Calculated properties

HSE06 predicts that monoclinic Tl3SbTeS2 (Cm, no. 8) has a computed direct band gap of 1.46 eV and a bandgap calculated with spin–orbit coupling (SOC) of 0.89 eV. r2SCAN gives ilmenite NaSbO3 a computed direct band gap of 3.78 eV. Experimentally, it has a band gap of 3.6 eV (ilmenite). HSE06 predicts that monoclinic BiAuCa2 (P2_1/m, no. 11) has a computed direct band gap of 1.12 eV. r2SCAN+U+rVV10 gives monoclinic Cu2Si4O9 (P2_1/c, no. 14) a computed direct band gap of 2.74 eV. r2SCAN+rVV10 gives Co3IrGe3Sb6Se3 (R-3) a computed direct band gap of 0.65 eV. HSE06 gives NaLi2SrCaPN4 (P21) a computed direct band gap of 3.54 eV, a bandgap calculated with spin–orbit coupling (SOC) of 3.51 eV, a volumetric mass density of 3.30 g/cm^3 and an energy relative to competing phases of 30 meV/atom. r2SCAN+D4 predicts that V2O5 (C2/m) has a computed direct band gap of 2.71 eV. In experiments on V2O5 (Pmmn), the smallest direct gap is 2.3 eV (powder, diffuse reflectance). HSE06 gives rhombohedral Ga2Ge2SeS (R3m, no. 160) a computed direct band gap of 0.94 eV and a bandgap calculated with spin–orbit coupling (SOC) of 0.83 eV. r2SCANh gives trigonal ScY2N3 (P-3m1, no. 164) a computed direct band gap of 1.61 eV, a volumetric mass density of 5.43 g/cm^3 and an energy relative to competing phases of 53 meV/atom. HSE06 gives orthorhombic AlZnON (Pmc2_1, no. 26) a computed direct band gap of 3.87 eV. HSE06 predicts that rhombohedral In3Sc5Mg4S16 (R-3m, no. 166) has a computed direct band gap of 2.95 eV and a bandgap calculated with spin–orbit coupling (SOC) of 2.83 eV. HSE06 predicts that orthorhombic GaCl2 (Pnna, no. 52) has a computed direct band gap of 4.55 eV and a bandgap calculated with spin–orbit coupling (SOC) of 4.55 eV. HSE06 predicts that trigonal GdLaO3 (P3m1, no. 156) has a computed direct band gap of 5.68 eV. HSE06 gives β-ZnOHCl a computed direct band gap of 5.40 eV. HSE06 gives TiV2O4 (Fd-3m) a computed direct band gap of 2.26 eV, a volumetric mass density of 4.64 g/cm^3 and an energy relative to competing phases of -10 meV/atom. HSE06 predicts that rhombohedral InY3O6 (R-3, no. 148) has a computed direct band gap of 5.37 eV and a bandgap calculated with spin–orbit coupling (SOC) of 5.20 eV. Experiment gives Y1.5In0.5O3 (alloy, Ia-3) a band gap of 4.7 eV (film, UV-vis transmission). HSE06 predicts that monoclinic Al3LiON3H (C2/m, no. 12) has a computed direct band gap of 5.32 eV. r2SCAN predicts that BiNbO4 (C2/c) has a computed direct band gap of 3.03 eV. As measured, BiNbO4 (P-1) has a band gap of 3.36 eV (powder, diffuse reflectance). r2SCAN gives monoclinic Bi3CsO5 (P2_1/c, no. 14) a computed direct band gap of 3.38 eV. HSE06 gives orthorhombic InZn2LiSeS3 (Pmn2_1, no. 31) a computed direct band gap of 3.03 eV. HSE06 gives orthorhombic ZrLi2O3 (Fddd, no. 70) a computed direct band gap of 5.84 eV and a bandgap calculated with spin–orbit coupling (SOC) of 5.84 eV. Experimentally, ZrLi2O3 (C2/c) has a smallest direct gap of 5.5 eV (powder, UV-vis diffuse reflectance). HSE06 gives hexagonal SnAgLa3S7 (P6_3, no. 173) a computed direct band gap of 3.06 eV. HSE06 predicts that monticellite (MgCaSiO4) has a computed direct band gap of 6.53 eV. HSE06 gives orthorhombic Hf2O3Te (Pcca, no. 54) a computed direct band gap of 1.95 eV.